DFT results

Within DFT (PBE), the (11-20) surface plane of Al2CaSi2 (#164) (4.2 Å film) is found to have an ionization energy of 4.40 eV.

The (11-20) surface plane of AlCdInO4 (#160) (8.4 Å film) was studied in WC, where its ionization energy equals 5.84 eV.

An ultrathin sheet of orthorhombic SeSn (#62) (2 layers) was studied in DFT-LDA, where its ionization energy equals 4.61 eV. In the lab, SeSn (orthorhombic (GeS-type, Pnma)) shows an ionisation energy of 4.92 eV ((100) face, XPS secondary cut-off).

Within DFT (PBE), the (11-20) surface of K4HgP2 (R-3m) (8.4 Å film) is found to have an ionization energy of 2.77 eV.

Within revPBE, the (010) surface plane of Al2GeO7Si (#8) (11.8 Å film) is found to have an ionization energy of 6.97 eV.

A (001) slab of HfO2 (about 8 Å thick, with W for the outermost Hf) was studied in HSE06@PBE, where its ionization energy equals 4.47 eV.

Within DFT (r2SCAN), the (10-11) surface of BeF2 (P6222) (10.0 Å film) is found to have an ionization energy of 9.35 eV.

Within DFT (PBE), the (101) surface plane of tetragonal SeTl (5.4 Å film) is found to have an ionization energy of 5.39 eV.

An ultrathin sheet of BiSbSe3 (#160) (2 layers) was studied in HSE06@PBE (remark: doubtful), where its ionization energy equals 5.45 eV.

The (010) surface of GaAl2As2P (Cm) (8.0 Å film) was studied in AM05, where its ionization energy equals 5.29 eV.

Within rev-vdW-DF2, an ultrathin sheet of BN (#187) (2 layers) (remark: doubtful) is found to have an ionization energy of 6.04 eV.

The (11-20) surface plane of ClMg2P (#187) (6.7 Å film) was studied in DFT (r2SCAN), where its ionization energy equals 5.01 eV.

The (11-20) surface plane of ordered Mg0.2Zn0.8S (#160) (3.9 Å film) was studied in DFT (PBEsol), where its ionization energy equals 6.33 eV.

Within DFT-LDA, the (0001) surface plane of ordered Sn0.5Ge0.5 (#166) (7.2 Å film, hydrogen-capped) is found to have an ionization energy of 4.67 eV.

A sheet of As2Te3 (C2/m) (2 layers) was studied in HSE06@PBE, where its ionization energy equals 5.00 eV.

Within DFT (PBEsol), the (110) surface plane of ordered Cd0.5Zn0.5Te (#122) (6.7 Å film) is found to have an ionization energy of 5.25 eV.